t-HfO₂, uniaxially strained by -1% along [001] | DFT (PBE) | volume: 11.1 Å³/atom; vs expt.: unstrained HfO2 (P21/c): volume 11.53 Å³/atom (diffraction)
perovskite-type RbNbO₃ (Amm2), uniaxially strained by -1.2% along [001] | DFT (PBEsol) | volume: 13.3 Å³/atom; vs expt.: unstrained RbNbO3 (Amm2): volume 13.63 Å³/atom (300 K, diffraction)
YScIn2N4 (Fmmm) | DFT (LDA) (remark: doubtful: it includes the strain energy of another functional's geometry) | energy relative to the Pmm2 order with 46% unlike pairs: 11.07 meV/atom
tetragonal InAlP₂ (P4̄m2) | GW (G0W0 from PBE) | theoretical band gap: 2.24 eV; vs expt.: Al0.5In0.5P (alloy, F-43m): smallest direct gap 2.61 eV (film, 6e+17 carriers per cm³, p-type cladding layer in laser structure, photoreflectance)
tetragonal CsBrF (I4/mmm) | DFT (PBE) | theoretical smallest direct gap: 2.473 eV
orthorhombic TiTaNbAl₉ (Fmm2), [001], [010] shear strain component = +4.5% | SevenNet-0 (machine-learned potential) | energy relative to the unstrained cell: 2.573 meV/atom | shear stress: 1.196 GPa
PbSnSeTe (P4/mmm), +1% uniaxial strain along [110] | DFT (LDA) | volume: 29.5 Å³/atom
monoclinic Si₂GeN₄ (P2₁/m), uniaxially strained by +2% along [100] | GLLB-SC | mean electron mass: 0.41 m_e